Formula; Symmetry; experiment; Method; Computed bandgap energy [eV]
hexagonal YCuSi; P6_3/mmc; -; r2SCAN; 0.0
rock-salt thallium chloride; Fm-3m; TlCl (Pm-3m): band gap = 3.2 eV (single crystal, luminescence excitation spectra); HSE06; 3.0